{"compound": "VAlCSi", "space_group": "R3m, #160", "method": "PET-OMat-S (machine-learned potential)", "atomic volume [Å³ per atom]": 12.0}
{"compound": "PbAl2HfO6", "space_group": "R32, #155", "method": "PBE", "atomic volume [Å³ per atom]": 10.7}
{"compound": "Pb2TiNbO6", "space_group": "P4/mmm, #123", "system": "-1.5% strain applied along the [110] axis", "method": "MACE-MPA-0 (machine-learned potential)", "atomic volume [Å³ per atom]": 13.2}
{"compound": "AlGa3O6", "space_group": "R3, #146", "system": "+3% isotropic strain within the (0001) plane", "method": "PBE", "atomic volume [Å³ per atom]": 10.2}
{"compound": "TiTaGe2", "space_group": "P4/mmm, #123", "method": "PBE", "atomic volume [Å³ per atom]": 16.5}
{"compound": "diiron trisulfide (Fe2S3)", "space_group": "R-3c, #167", "method": "PBEsol", "atomic volume [Å³ per atom]": 13.2}
{"compound": "L10 PtNi", "space_group": "P4/mmm, #123", "system": "pressurized to 4 GPa", "method": "SevenNet-0 (machine-learned potential)", "atomic volume [Å³ per atom]": 13.2}
{"compound": "SrAl4", "space_group": "I4/mmm, #139", "system": "+3% isotropic strain within the (110) plane", "method": "PBEsol", "atomic volume [Å³ per atom]": 22.7}
{"compound": "indium mononitride (InN)", "space_group": "P-6m2, #187", "method": "PBE", "atomic volume [Å³ per atom]": 13.6, "observed": "InN (P63mc): volume 15.39 Å³/atom (diffraction)"}
{"compound": "wurtzite CuCl", "space_group": "P63mc", "method": "SevenNet-l3i5 (machine-learned potential)", "atomic volume [Å³ per atom]": 19.7, "observed": "volume 21.25 Å³/atom (diffraction)"}
{"compound": "La2LuAl3O9", "space_group": "Cmmm, #65", "system": "pressurized to 3 GPa", "method": "PBE", "atomic volume [Å³ per atom]": 10.6}
{"compound": "BaSrHfZrO6", "space_group": "P4/nmm, #129", "method": "r²SCAN", "atomic volume [Å³ per atom]": 14.4}
{"compound": "CuPt-ordered In2PAs", "method": "PET-OMAD-S (machine-learned potential)", "atomic volume [Å³ per atom]": 26.8}
{"compound": "cubic spinel zinc indate", "system": "-1.2% strain applied along the [001] axis", "method": "PET-MAD-S 1.6 (machine-learned potential)", "atomic volume [Å³ per atom]": 12.6}
{"compound": "ε-tantalum(III) nitride", "space_group": "P-62m, #189", "method": "PET-OMAD-S (machine-learned potential)", "atomic volume [Å³ per atom]": 11.2, "observed": "volume 11.34 Å³/atom (diffraction)"}
{"compound": "YAl4N5", "space_group": "I4/mmm, #139", "method": "AM05", "atomic volume [Å³ per atom]": 9.9}
{"compound": "SnSi2O6", "space_group": "C2, #5", "method": "PBE", "atomic volume [Å³ per atom]": 14.9}
{"compound": "CoAl4", "space_group": "I4/m", "method": "PBEsol", "atomic volume [Å³ per atom]": 13.9}
{"compound": "Zn3SeTe2", "space_group": "Cmc2_1, #36", "method": "PBE", "atomic volume [Å³ per atom]": 27.3}
{"compound": "LiPd4PBi2", "space_group": "P4/mmm, #123", "method": "PBEsol", "atomic volume [Å³ per atom]": 23.2}
{"compound": "MgZnSe2", "space_group": "R3m", "system": "at 6 GPa", "method": "PET-OMAD-S (machine-learned potential)", "atomic volume [Å³ per atom]": 22.1}
{"compound": "In3GaAl2N6", "space_group": "P3m1", "system": "+0.75% uniaxial strain along [1-100]", "method": "PET-MAD-S 1.6+D3(BJ) (machine-learned potential)", "atomic volume [Å³ per atom]": 13.0}
{"compound": "titanium monoaluminide (TiAl)", "space_group": "P-6m2, #187", "method": "MEAM (force field)", "atomic volume [Å³ per atom]": 16.8}
{"compound": "Sr2RhO4", "space_group": "I4/mmm", "system": "at 9 GPa", "method": "PBE", "atomic volume [Å³ per atom]": 13.2}
{"compound": "Hf2V", "space_group": "P-3m1", "method": "PBE", "atomic volume [Å³ per atom]": 19.8}
{"compound": "SrSbP", "space_group": "P4/nmm, #129", "system": "+1.6% isotropic strain within the (001) plane", "method": "PET-MAD-S 1.6 (machine-learned potential)", "atomic volume [Å³ per atom]": 29.7}
{"compound": "BaZrIn6", "space_group": "P4/mmm, #123", "system": "-1% strain applied along the [001] axis", "method": "PET-MAD-S 1.6 (machine-learned potential)", "atomic volume [Å³ per atom]": 26.0}
{"compound": "Si11GeN16", "space_group": "P1, #1", "system": "-2% strain applied along the [001] axis", "method": "PBEsol", "atomic volume [Å³ per atom]": 10.6}
{"compound": "Ag2S", "space_group": "Cmcm", "system": "-1.5% biaxial strain in the (001) plane", "method": "r²SCAN", "atomic volume [Å³ per atom]": 20.2, "observed": "unstrained Ag2S (P21/c): volume 18.95 Å³/atom (diffraction)"}
{"compound": "Si2GeSn", "space_group": "Pmm2, #25", "system": "-2.4% isotropic strain within the (001) plane", "method": "SevenNet-l3i5 (machine-learned potential)", "atomic volume [Å³ per atom]": 23.9}
{"compound": "Fe2CoCu", "space_group": "Cmmm", "method": "PBEsol", "atomic volume [Å³ per atom]": 11.0}
{"compound": "bcc palladium", "method": "PW91", "atomic volume [Å³ per atom]": 15.4, "observed": "Pd (Fm-3m): volume 14.71 Å³/atom (diffraction)"}